formula, space group, system, experiment, theory, remark, formation energy per atom [eV atom⁻¹]
alpha-Co2SiO4, -, -, "formation enthalpy = -353 kcal/mol (single crystal, 298 K)", r2SCAN+D3, D3 may have made this false, -1.94
β-UO3, P21, -, "formation enthalpy = -1225 kJ/mol (β, 298 K)", r2SCAN+D3, -, -3.15
cubic Sc2O3, -, -, formation enthalpy = -1909 kJ/mol (cubic), DFT-PBEsol, -, -3.65
full-Heusler Pd2HfGa, -, -, -, DFT (LDA), -, -0.76
wolframite-type MgWO4, -, -, formation enthalpy = -1516 kJ/mol (298 K), MS2, -, -2.48
LaCuOS, P4/nmm, -, -, vdW-DF-cx, -, -2.15
uvarovite (Ca3Cr2Si3O12), -, -, "formation enthalpy = -6034.6 kJ/mol (uvarovite, 298 K)", HSEsol, -, -3.06
MgBr2, P-3m1, -, "formation enthalpy = -517.4 kJ/mol, or -1.787 eV/atom (C6, trigonal, 298 K)", DFT (LDA), -, -1.52
orthorhombic CoP, -, -, formation enthalpy = -35 kcal/mol (298 K), vdW-DF3-opt2, -, -0.63
AlB2-type HfB2, -, -, "formation enthalpy = -336.6 kJ/mol, or -1.163 eV/atom (hexagonal, 298 K)", "HSE06, corrected for spin-orbit coupling", -, -1.09
wadeite-type K2Si4O9, -, -, K2Si4O9 (phase not stated): formation enthalpy = -4315.8 kJ/mol (298 K), revTPSS, -, -2.68
B1 AgF, -, -, "formation enthalpy = -48.5 kcal/mol, or -1.05 eV/atom (NaCl type, 298 K)", RPBE, -, -0.93
Ni2TiSn, Fm-3m, on the r2SCAN structure, "formation enthalpy = -187 kJ/mol (298 K, direct reaction calorimetry)", RPA, from hcp Ti and white Sn, -0.48
MgTe2O5, Pbcn, -, -, r2SCAN+D4, -, -1.65
Rb(H2SeO3)(HSeO3), P212121, -, -, MS2, -, -1.05
NaCl-type RbH, -, -, "formation enthalpy = -52.3 kJ/mol (single crystal, 298 K)", BLYP, -, -0.21
RuGa2, Fddd, -, "formation enthalpy = -123 kJ/mol (powder, high-temperature direct synthesis calorimetry)", r2SCAN+rVV10, -, -0.46
HgCl, I4/mmm, -, "formation enthalpy = -265.4 kJ/mol for Hg2Cl2 (calomel, 298.15 K)", r2SCAN0, -, -0.76
V2AlC MAX phase, P63/mmc, -, "formation enthalpy = -188 kJ/mol (give or take 0.037, at 298 K, from a reaction's equilibrium temperature)", revPBE+D3, -, -0.52
claudetite I (As2O3), -, -, "formation enthalpy = -1309.6 kJ/mol for As4O6 (monoclinic, 298 K)", BEEF-vdW, -, -1.20
Ni3B, Pnma, -, "formation enthalpy = -0.23 eV/atom (orthorhombic, 298 K)", LAK, -, -0.14
UB4, P4/mbm, -, formation enthalpy = -245.6 kJ/mol (298 K), optB88-vdW, -, -0.50
YNiSi3, Cmmm, -, -, DFT-r2SCAN, -, -0.71
α-Ta5Si3, I4/mcm, -, formation enthalpy = -334.9 kJ/mol, DFT (LDA), -, -0.66